First-principles data

* monoclinic Cr2Te4O11 (P21): DFT-r2SCAN density 5.12 g/cc, decomposition energy ΔEd (compound minus competing phases) -3 meV atom⁻¹, cohesive energy per atom 4.25 eV atom⁻¹
* orthorhombic ordered In0.5Al0.5As (Pna21): DFT-r2SCAN cell volume per atom 25 Å3/atom
* tetragonal AlSF(112) (P42/mmc): DFT-PBEsol surface formation energy 0.8 J m⁻²
* monoclinic NiRhBi4 intermetallic (Cm), (100)-oriented surface: RPA, on RPBE's structures E_ads^RPA(OH) 0.61 eV, oxygen adsorption energy in the random phase approximation 1.66 eV, ΔE_O* − ΔE_OH* at the RPA level 1.05 eV
* trigonal CaMg2SbI3 (P-3m1): DFT-r2SCAN cell volume per atom 36 Å3/atom
* orthorhombic Zr3Co4Ge2Si2 (Immm): DFT-r2SCAN cell volume per atom 15 Å3/atom
* monoclinic Ag2CdGeTeSe3 (Cm), Pd-on-Ag substitution: the study of a defect (r2SCAN+rVV10, against HSE06's band edges) formation energy of the defect with the Fermi level at mid-gap, under growth conditions that favour it 1.21 eV
* rhombohedral SrLaPTe(11-20) (R3m): DFT-r2SCAN (remark: on (11−20), next to La and P) H2 dissociation barrier relative to the adsorbed molecule at the r2SCAN level 0.18 eV, H2 dissociation TS energy (r2SCAN) 0.00 eV
* monoclinic Sc15Hf6Hg4Cd2B36 (C2/m): r2SCANh density 7.16 g/cc, decomposition energy ΔEd (compound minus competing phases) 31 meV atom⁻¹
* orthorhombic zirconium manganese phosphide (ZrMnP) (Pnma): DFT-r2SCAN formation energy per atom -1.1 eV atom⁻¹
* orthorhombic ordered Cd0.25Zn0.75O (Pmn21): DFT-HSE06 computed band-gap energy 2.0 eV [measured: Cd0.25Zn0.75O (alloy, P63mc): band gap = 2.46 eV (film, near-band-edge luminescence)]
* tetragonal K2Mg(O2)2 (I-42d): DFT-r2SCAN density 2.70 g/cc, decomposition energy ΔEd (compound minus competing phases) 166 meV atom⁻¹, cohesive energy per atom 3.54 eV atom⁻¹
* rhombohedral Sb2Te3(0001) (R-3m): r2SCAN+D4 valence band maximum below the vacuum level 5.1 eV
* Mn15TcN16 (Im-3m), (301) surface: DFT-r2SCAN surface formation energy 1.3 J m⁻²
* LaBi6SbS12 (P21/m): optB88-vdW density 6.20 g/cc, decomposition energy ΔEd (compound minus competing phases) 13 meV atom⁻¹
* RaNbO3 (Pm-3m), (100) surface: DFT-r2SCAN surface formation energy 1.2 J m⁻²
* Cs2Ba4CuZn4Ge4Si25 (I-4), compare: mixture: DFT (LDA) computed LDA band gap 0.00 eV
* hexagonal holmium copper aluminum silicide (Ho3Cu3AlSi2) (P-62m): DFT-r2SCAN shear elastic modulus 54 GPa, elastic modulus (E) 136 GPa
* rhombohedral titanium osmium carbide (Ti3Os2C2) (R-3m), (0001)-oriented surface: DFT-r2SCAN surface formation energy 2.4 J m⁻²
* orthorhombic Y2Bi4O8Te (Cmmm): r2SCAN+rVV10 net magnetic moment μ 0.0 Bohr magnetons per atom
* Zr2CO (P63/mmc): DFT-r2SCAN density 6.88 g/cc, decomposition energy ΔEd (compound minus competing phases) 104 meV atom⁻¹, cohesive energy per atom 7.35 eV atom⁻¹, density of states at the Fermi level 0.24 per eV per atom
* hexagonal Re16C5N3 (P-6m2): DFT-r2SCAN formation energy per atom -0.1 eV atom⁻¹
* orthorhombic sodium mercury vanadium oxide (NaHgVO4) (Imma): r2SCAN+U formation energy per atom -1.8 eV atom⁻¹
* hexagonal MgHf12InGe4C6 (P-6): DFT-r2SCAN cell volume per atom 16 Å3/atom